Calculated properties

Calculations on orthorhombic Ag2SO4 (Fddd) with DFT-r2SCAN yield a hole mass (harmonic mean over directions) of 1.331 m_e.

With DFT-PBE, we obtain for CGeSn2 (P-4m2) (-2% (001) biaxial strain) a volume of 22.1 Å³/atom.

Calculations on a nanosheet of SeSn with HSE06@PBE yield a theoretical smallest direct gap of 1.118 eV.

With DFT-PBEsol, we obtain for RuW2NbO8 (Cmmm) (at 12 GPa) (remark: doubtful) a density of states within about 0.4 eV of the Fermi level of 0.297 states/eV per atom.

When Cu (Fm-3m) at ambient pressure is measured, the volume is 11.81 Å³/atom (diffraction). With DFT-PBEsol, we obtain for Cu (under an applied pressure of 9 GPa) a volume of 10.8 Å³/atom.

With PBE+U, we obtain for CrFeNi4O8 (C2/m) a lattice constant a of 10.28 Å, a lattice constant b of 5.875 Å, a lattice constant c of 5.967 Å and a β of the conventional cell of 124.9 °.

With HSE06@PBE, we obtain for Cs2LiGaH4F2 (C2/m) a theoretical smallest direct gap of 3.603 eV.

Calculations on ordered Sn0.1Si0.9 (I-4m2) (+0.5% strain applied along the [001] axis) with GFN1-xTB (tight binding) yield a lowest optical phonon at the zone centre (negative if imaginary) of 54.64 cm⁻¹.

Calculations on a nanosheet of BSb with LAK yield an ionization potential of 4.41 eV.

Calculations on ReSSe (R3m) with DFT-PBE yield a density of states within about 0.2 eV of the Fermi level of 0.683 states/eV per atom and a mean Fermi velocity of 3.554 10⁵ m/s.

Calculations on Bi2Ni3Sn2 (Cm) with MACE-MPA-0 (machine-learned potential) yield a shear modulus (Hill average) of 32.78 GPa, a Young's modulus (Hill average) of 86.36 GPa, a Poisson's ratio (Hill average) of 0.318, a longitudinal speed of sound in a polycrystal of 3.516 km/s, a transverse speed of sound in a polycrystal of 1.819 km/s and an elastic Debye temperature of 223.7 K.

With DFT-PBE, we obtain for Sn3SiO8 (Pmmm) a theoretical smallest direct gap of 0.844 eV.

With PET-OMat-S (machine-learned potential), we obtain for L10 NiCu (P4/mmm) (+0.5% uniaxial strain along [110]) an energy relative to the unstrained cell of 0.096 meV/atom and a uniaxial stress, positive in tension of 0.532 GPa.

Calculations on AlGaO4Zn (Imma) (+2.4% (001) biaxial strain) with PBE+D3(BJ) (remark: doubtful) yield a hole mass (harmonic mean over directions) of 1.707 m_e.

Calculations on ordered LaScGe0.5Si0.5 (I4mm) with DFT-PBEsol yield a density of states within about 0.2 eV of the Fermi level of 1.260 states/eV per atom.

With DFT-r2SCAN, we obtain for B4N3As (Cm) (on the lattice of B4N3P) a mean distance to the nearest neighbour of 1.611 Å and a mean distance from the As site to its 4 nearest neighbours of 1.883 Å.

When unstrained BN (phase not stated) is measured, the static permittivity is 7.1. With DFT-r2SCAN, we obtain for wurtzite BN (+3% strain along [0001], no Poisson relaxation) a static dielectric constant of 7.1.

With DFT-PBE, we obtain for BaNaZn2Ge2 (P-6m2) a formation energy of -0.25 eV/atom.

Measurements on H2NiO2 (P-3m1) find an optical gap of 3.7 eV (approximate, p-type, discharged electrode material, optical absorption). Calculations on H2NiO2 (P-3m1) with LDA+U yield a theoretical band gap of 3.21 eV.

Calculations on VO2 (I41/amd) with DFT-PBE yield a magnetic moment of 0.33 μB/atom.

With PET-OMat-S (machine-learned potential), we obtain for Hf2N (P4_2/mnm) (+2% (001) biaxial strain) a volume of 16.0 Å³/atom.

With DFT-PBE, we obtain for ordered K0.5Li0.5HO (Pm) (-3% (100) biaxial strain) a volume of 12.9 Å³/atom.

With DFT (LDA), we obtain for Cs2FeGaS4 (C2) (-1.5% (001) biaxial strain) (remark: doubtful) a hole mass (harmonic mean over directions) of 2.766 m_e.

With DFT-PBEsol, we obtain for ordered Ge0.5Si0.5O2 (P2) (-1.5% strain along [001], no Poisson relaxation) (remark: without LO-TO splitting) a highest zone-center phonon of 1085 cm-1.